Calculations on tetragonal BaTl₄I₆ (space group I4/mmm, #139) with r2SCAN+rVV10 yield a compression modulus of 21 GPa.

As measured, ZrRh (Pm-3m) has a volume of 17.89 Å³/atom (diffraction). With DFT (r2SCAN), we obtain for ZrRh (space group Cmcm) a volume per atom of 18.1 Å3/atom.

Calculations on scheelite-type WBaO₄ (space group I4₁/a, #88) (temperature: 600) with Boltzmann equation in PET-MAD (on a structure that the potential relaxed and DFT didn't) yield a phonon mean free path at 50% cumulative lattice thermal conductivity at 600 K (BTE, machine-learning potential) of 7.9 nm.

Calculations on Ra2ZrSe4 (space group I4/mmm) with DFT (r2SCAN) yield a high-frequency dielectric constant of 7.43.